TiYO3 [P63/mmc] by PBEsol+U → density of states within about 0.2 eV of the Fermi energy 0.254 states/eV per atom, electron spin polarization in an energy window around EF 7.84 %, largest local spin magnetic moment μ_spin 0.181 μB; vs measured: TiYO3 (Pnma): ordered moment = 0.77 μB (powder, for Ti, low temperature, neutron diffraction)
niobium disilicide [I4/mmm], at the lattice parameters of MoSi2 by DFT-LDA → density of states within about 0.2 eV of the Fermi energy 0.319 states/eV per atom, average vF 6.855 10⁵ m/s
OsNbLi2S6 [R-3], under 8 GPa pressure by DFT (PBEsol) → density of states within about 0.2 eV of the Fermi energy 0.646 states/eV per atom
WGeSi [Cmcm], [100] axis strained uniaxially by -1.6% by WC → density of states within about 0.2 eV of the Fermi energy 0.160 states/eV per atom
cubic Laves phase Al2Lu by SCAN → density of states within about 0.2 eV of the Fermi energy 0.549 states/eV per atom
rocksalt hafnium carbide [Fm-3m], +2.25% [001]/[110] shear strain by DFT (PBE) → density of states within about 0.2 eV of the Fermi energy 0.142 states/eV per atom
NbHfCN [R3m] by DFT (PBE) → density of states within about 0.2 eV of the Fermi energy 0.338 states/eV per atom, average vF 6.536 10⁵ m/s, directionally averaged bare plasma frequency 6.323 eV, intraband plasma frequency ωp (E ∥ ab) 6.926 eV, ωp ∥ c 4.900 eV, mean ρ0 × λ over crystal directions 9.224 10⁻¹⁶ Ω m²
bcc cobalt by DFT (PBE) → density of states within about 0.2 eV of the Fermi energy 1.436 states/eV per atom, average vF 3.332 10⁵ m/s, electron spin polarization in an energy window around EF -79.70 %, largest local spin magnetic moment μ_spin 1.809 μB; vs measured: Co (Im-3m): ordered moment = 1.7 μB (film, for Co)
bcc iron by r2SCAN meta-GGA → density of states within about 0.2 eV of the Fermi energy 0.722 states/eV per atom, average vF 4.464 10⁵ m/s, electron spin polarization in an energy window around EF -66.74 %, largest local spin magnetic moment μ_spin 2.681 μB; vs measured: ordered moment = 2.2 μB (for Fe, polarized neutron diffraction)
Cr3Se4 [C2/m], on the lattice of Cr3Te4 by DFT (PBEsol) → density of states within about 0.2 eV of the Fermi energy 0.356 states/eV per atom, electron spin polarization in an energy window around EF 100 %, largest local spin magnetic moment μ_spin 3.663 μB
bismuth monotelluride [Fm-3m] by DFT-LDA → density of states within about 0.2 eV of the Fermi energy 0.782 states/eV per atom
MnBaS3 [P63/mmc] by DFT-LDA → density of states within about 0.2 eV of the Fermi energy 0.368 states/eV per atom, electron spin polarization in an energy window around EF 9.37 %, largest local spin magnetic moment μ_spin 2.560 μB
ReWSr2O6 [Fm-3m] by rSCAN → density of states within about 0.2 eV of the Fermi energy 0.322 states/eV per atom
NbSi [Cmmm], at the lattice parameters of ZrSi by DFT (PBE) → density of states within about 0.2 eV of the Fermi energy 0.664 states/eV per atom
Zr4HfCN4 [R-3m] by DFT-LDA → density of states within about 0.2 eV of the Fermi energy 0.300 states/eV per atom
CuGeO2 [P4/nmm] by DFT-LDA → density of states within about 0.2 eV of the Fermi energy 0.275 states/eV per atom
Al2CdCGe [P3m1], at the lattice parameters of MgAl2CGe by DFT (PBE) → density of states within about 0.2 eV of the Fermi energy 0.218 states/eV per atom
InCo2ZrSc [Cmmm] by DFT-LDA → density of states within about 0.2 eV of the Fermi energy 0.980 states/eV per atom
Zn5V4 [I4/mmm], biaxially strained by -0.8% in the (001) plane by DFT (PBEsol) → density of states within about 0.2 eV of the Fermi energy 0.708 states/eV per atom, elastic strain energy 0.880 meV/atom, mean in-plane stress σ∥ (positive = tensile) -0.903 GPa
Fe4ZnB4Si [Cmmm], spins alternating (001) planes by DFT (PBEsol) → density of states within about 0.2 eV of the Fermi energy 0.544 states/eV per atom, largest local spin magnetic moment μ_spin 0.873 μB, relative energy vs. the run started from ferromagnetic order 10.14 meV per Fe atom
BiMg3 [Pm-3m], at the lattice parameters of Mg3Sb by DFT (PBEsol) → density of states within about 0.2 eV of the Fermi energy 0.368 states/eV per atom
Ca2Sn [P63/mmc], on the lattice of Ca2Ge by PBE+SOC → density of states within about 0.2 eV of the Fermi energy 0.088 states/eV per atom
ordered PtSi0.5Ge0.5 [Pmc21] by r2SCAN meta-GGA → density of states within about 0.2 eV of the Fermi energy 0.218 states/eV per atom
ordered Cd0.5Zn0.5Te [I4/mcm] by DFT (PBE) → density of states within about 0.2 eV of the Fermi energy 0.578 states/eV per atom
Co3RuGeSi3 [R3], biaxially strained by -0.75% in the (0001) plane by DFT (PBEsol) → density of states within about 0.2 eV of the Fermi energy 0.602 states/eV per atom, electron spin polarization in an energy window around EF -35.91 %, largest local spin magnetic moment μ_spin 0.280 μB, elastic strain energy 1.456 meV/atom
WMoTe4, sheet, -1% biaxial strain in its plane by PBEsol+SOC → density of states within about 0.2 eV of the Fermi energy 0.212 states/eV per atom
fluorite-type CoSi2 [Fm-3m], -1.6% biaxial strain in the (110) plane by DFT (PBE) → density of states within about 0.2 eV of the Fermi energy 0.329 states/eV per atom, average vF 7.584 10⁵ m/s
ordered PbSi0.5Ge1.5 [Cm], [001] axis strained uniaxially by +3.6% by DFT (PBEsol) → density of states within about 0.2 eV of the Fermi energy 0.118 states/eV per atom, elastic strain energy 5.414 meV/atom, uniaxial stress σ (positive in tension) 1.850 GPa
cadmium phosphide [P-3m1] by DFT (PBEsol) → density of states within about 0.2 eV of the Fermi energy 0.186 states/eV per atom, elastic stiffness coefficient c11 97.76 GPa, elastic stiffness coefficient c12 71.27 GPa, elastic stiffness coefficient c13 46.26 GPa, elastic stiffness coefficient c33 101.8 GPa, elastic stiffness coefficient c44 6.37 GPa
rock-salt CrN [Fm-3m] by DFT (PBE) (remark: not the ground state) → density of states within about 0.2 eV of the Fermi energy 1.179 states/eV per atom, average vF 2.149 10⁵ m/s, electron spin polarization in an energy window around EF 71.88 %, largest local spin magnetic moment μ_spin 2.122 μB; vs measured: ordered moment = 2.4 μB (for Cr, in the orthorhombic phase below the Néel point, by neutron diffraction)
CNTSe [I-4], biaxially strained by +0.5% in the (110) plane by DFT (PBE) → density of states within about 0.2 eV of the Fermi energy 0.729 states/eV per atom
HgZn2Sn [F-43m], at 2 GPa by PBE+D3(BJ) (remark: doubtful) → density of states within about 0.2 eV of the Fermi energy 0.365 states/eV per atom